Computed values

Mo₂GaC MAX phase (P6₃/mmc), under uniaxial strain of +1.5% in the [11-20] direction by DFT (PBEsol) => N(E) within ~0.2 eV of EF 0.571 states/eV per atom, strain energy Es 1.607 meV per atom, stress along the uniaxial loading direction (positive for tension) 2.941 GPa
KYbBr3 (Pm-3m) by r2SCAN meta-GGA (remark: doubtful) => hole conductivity effective mass (directional harmonic mean) 1.359 m₀
Ta4Al23 (P63/mmc), on the lattice of V4Al23 by SevenNet-0 (machine-learned potential) => lowest optical phonon frequency at Γ (imaginary shown as negative) 42.17 1/cm
rhombohedral IGZO (InGaZnO₄) (R3m), under biaxial strain of -1.5% in the (11-20) plane by r2SCAN meta-GGA => εzz (z normal to the (11-20) plane) 1.655 %
tetragonal SrNbNO₂ (P4/mmm) by HSE06 hybrid DFT => calculated smallest direct gap 1.114 eV [experiment: SrNbNO2 (alloy, I4/mcm): band gap 1.9 eV (optical absorption edge)]
Hf8Cr (I4/mmm), on the lattice of Nb8Cr by r2SCAN meta-GGA => N(E) within ~0.2 eV of EF 1.283 states/eV per atom
triclinic C₈H₆N₂O₂Se₄ (P-1) by rVV10 => volume per atom 13 Å³/atom
orthorhombic LaY₂RhPd₂Al₃ (Amm2), under uniaxial strain of +1.5% in the [001] direction by r2SCAN meta-GGA => volume per atom 20 Å³/atom
orthorhombic LaNi (Cmcm), (001)-plane biaxial strain: +2%, cell clamped out of plane by DFT (PBEsol) => N(E) within ~0.2 eV of EF 0.861 states/eV per atom, average Fermi velocity 3.812 10⁵ m/s, strain energy Es 6.651 meV per atom, average in-plane stress (σxx + σyy)/2 (tensile > 0) 2.291 GPa
orthorhombic Ni₅Si₃ (Cmmm) by DFT (PBEsol) => volume per atom 11 Å³/atom
cubic Ba₂ZrTaO₆ (Fm-3m) by r2SCAN meta-GGA => Poisson's ratio (Voigt–Reuss–Hill average) 0.272, aggregate compressional wave velocity VP 6.381 km/s, speed of sound (shear waves, polycrystal) 3.574 km/s, Debye temperature ΘD from the average sound velocity 488.1 K
orthorhombic Y₂Mn₅Rh₃ (Cmc2₁) by DFT (PBE) => net magnetic moment μ 0.3 μB/atom
tetragonal MgGeTe₂ (P4/mmm) by r2SCAN meta-GGA => enthalpy of formation -0.5 eV per atom
μ-phase Ta₇Ni₆ by HSE06 hybrid DFT => N(E) within ~0.4 eV of EF 0.628 states/eV per atom
trigonal Ba₃NbFe₂S₉ (P-3m1) by PET-OMat-S (machine-learned potential) => volume per atom 22 Å³/atom
Mn4WIn3 (P4/mmm) by MS-B86bl => net magnetic moment μ 1.3 μB/atom